Computed values

* GeSi2O6 in C2, +0.5% uniaxial strain along [010]: rigid-ion Morse (force field) energy difference ΔE with respect to the unstrained lattice 0.069 meV atom⁻¹, uniaxial tensile stress (negative in compression) 0.320 GPa
* ZrVSe4 in Pc: GGA-PBEsol minimum first-shell distance around Se 2.402 Å, first-shell Se bond distance (max.) 2.753 Å
* t-lanthanum vanadate: r²SCAN magnetic moment per atom 0.0 μB/atom
* tetragonal hafnia, biaxial ε∥ = -3%, (110) plane: HSE06@PBE computed direct gap Eg,dir 6.311 eV [observed: unstrained HfO2 (phase not stated): smallest direct gap 5.9 eV]
* Ge₂N₂O in Cmc2₁, [001] axis strained uniaxially by -1.5%: r²SCAN conduction-band effective mass 0.32 mₑ
* WO₃ (tungsten(VI) oxide) in P4/nmm, [110] axis strained uniaxially by +3%: HSE06@PBE (remark: doubtful: the step to a band edge, which was taken from another method's bands, may not hold here) computed energy band gap 2.1 eV [observed: unstrained WO3 (phase not stated): band gap 2.6 eV (direct)]
* Au-Ni-Sn compound AuNi₂Sn in Fm3̄m: SevenNet-l3i5 (machine-learned potential) elastic stiffness c11 138.5 GPa, elastic stiffness c12 151.4 GPa, elastic stiffness c44 37.87 GPa
* MgHg2Zn2S5 in Imm2: MACE-MPA-0 (machine-learned potential) lowest zone-centre optic mode frequency (negative when imaginary) 28.60 cm-1
* Ni-Cu-Zn compound NiCu₂Zn in P4/mmm, [110] axis strained uniaxially by -0.8%: GGA-PBE cell parameter a 3.591 Å, unit cell dimension c 3.728 Å, density ρ 8.677 g cm⁻³, nearest-neighbor distance averaged over all atoms 2.530 Å, minimum first-shell distance around Cu 2.530 Å, first-shell Cu bond distance (max.) 2.588 Å [observed: unstrained NiCu2Zn (P4/mmm): a = 3.635, c = 3.635 Å]
* Fe-Co compound Fe₂Co₅ in I4/mmm: DFT-LDA (remark: doubtful) cell volume per atom 10 Å³/atom
* ZnSiO₃ (zinc metasilicate) in Imm2, biaxial ε∥ = +2%, (010) plane: PET-OMat-S (machine-learned potential) cell volume per atom 9 Å³/atom [observed: unstrained ZnSiO3 (C2/c): volume 11.05 Å³/atom (diffraction)]
* davemaoite (calcium metasilicate) in Pm3̄m: GGA-PBE density ρ 4.105 g cm⁻³, nearest-neighbor distance averaged over all atoms 1.954 Å, cell parameter a 3.609 Å, average of the 12 shortest interatomic distances from the Ca site 2.552 Å [observed: density 4.2 g/cm³ (cubic perovskite, 298 K)]
* ordered Hg₀.₅Zn₀.₅Cl₂, ultrathin sheet: GGA-PBEsol nearest-neighbor distance averaged over all atoms 2.492 Å, distance between the outermost atomic planes 2.871 Å, cell parameter a 3.685 Å, b lattice parameter 6.491 Å, average of the 3 shortest interatomic distances from the Cl site 2.567 Å
* AlB₃N₄ in Pmm2, at 4.5 GPa: rev-vdW-DF2 cell parameter a 2.617 Å, b lattice parameter 5.780 Å, unit cell dimension c 9.358 Å, density ρ 2.708 g cm⁻³, nearest-neighbor distance averaged over all atoms 1.476 Å, minimum first-shell distance around B 1.412 Å
* V-W-Ta compound V₂WTa in Fm3̄m: PET-OMat-S (machine-learned potential) cell volume per atom 15 Å³/atom
* PtSSe in C2/m: PBE+D3(BJ) cell parameter a 11.53 Å, b lattice parameter 3.667 Å, unit cell dimension c 6.344 Å, density ρ 9.011 g cm⁻³, nearest-neighbor distance averaged over all atoms 2.434 Å, conventional unit-cell parameter β 122.8 degrees
* ScSbSeTe₂, ultrathin sheet: r²SCAN EA 4.6 eV
* KScSn2O6 in P4/mmm: CHGNet 0.3.0 (machine-learned potential) Voigt–Reuss–Hill shear modulus 33.79 GPa, Hill Young's modulus EH 94.78 GPa, elastic stiffness c11 312.9 GPa, elastic stiffness c12 79.59 GPa, elastic stiffness c13 90.83 GPa, elastic stiffness c33 311.6 GPa
* Ruddlesden-Popper Ba2SnO4 in I4/mmm: GGA-PBE formation energy per atom -2.3 eV per atom
* Ga₃LaB₄O₁₂ in R32: SevenNet-l3i5 (machine-learned potential) Voigt–Reuss–Hill shear modulus 53.41 GPa, Hill Young's modulus EH 144.5 GPa, elastic stiffness c11 295.9 GPa, elastic stiffness c12 190.9 GPa, elastic stiffness c13 94.93 GPa, elastic stiffness c33 194.3 GPa
* LaLuO₃ (lanthanum lutetium oxide) in P3m1: PBE+D3(BJ) lowest zone-centre optic mode frequency (negative when imaginary) 100.7 cm-1
* vanadium tantalum oxide (VTaO₄) in Cmmm, [001] axis strained uniaxially by +1.2%: GGA-PBE (remark: doubtful: the average over energy may be far from the value at the Fermi level itself, and can even change the other way) density of states within about 0.2 eV of the Fermi energy 0.565 states/eV per atom
* PtNiSi2 in Pmn21, +3% uniaxial strain along [010]: vdW-DF-cx cell volume per atom 14 Å³/atom
* CdLi₂SiO₄ in C2/m, biaxial ε∥ = +2.4%, (001) plane: PET-OMAD-S (machine-learned potential) cell volume per atom 10 Å³/atom [observed: unstrained CdLi2SiO4 (Pnma): volume 11.11 Å³/atom (diffraction)]
* In3Ga2P3As2 in R3m, at 4 GPa: BLYP computed energy band gap 0.3 eV
* yttrium scandium gallium nitride (YScGaN₃) in Imm2, in the unit cell of YScAlN₃: SCAN hole conductivity effective mass (directional harmonic mean) 0.456 mₑ
* strontium hafnium tin oxide (Sr₂HfSnO₆) in P4/mmm, at 4 GPa: GGA-PBEsol cell parameter a 4.065 Å, unit cell dimension c 8.070 Å, density ρ 7.079 g cm⁻³, nearest-neighbor distance averaged over all atoms 2.184 Å, minimum first-shell distance around Hf 2.033 Å, first-shell Hf bond distance (max.) 2.037 Å
* TlLaTa2O7 in P4/mmm: GGA-PBEsol formation energy per atom -2.8 eV per atom
* Cu (copper): GGA-PBEsol density of states within about 0.2 eV of the Fermi energy 0.299 states/eV per atom, Fermi-surface average of vF 10.91 10⁵ m/s
* manganese zinc chromium oxide (MnZn₃Cr₈O₁₆) in C222: PBE+U computed gap between occupied and unoccupied bands at the sampled k-points (may overestimate the band gap, reported as 0 below 0.1 eV) 2.72 eV
* zirconium manganese cobalt telluride (Zr₁₂MnCoTe₄) in P6̄2m, +3% equibiaxial strain in (0001), other strain components zero: DFT-LDA density of states within about 0.4 eV of the Fermi energy 0.819 states/eV per atom, energy difference ΔE with respect to the unstrained lattice 32.56 meV atom⁻¹, average in-plane stress (σxx + σyy)/2 (tensile > 0) 8.113 GPa
* Zr-W-Bi compound Zr₃W₃Bi₂ in R32: revPBE density of states within about 0.2 eV of the Fermi energy 0.489 states/eV per atom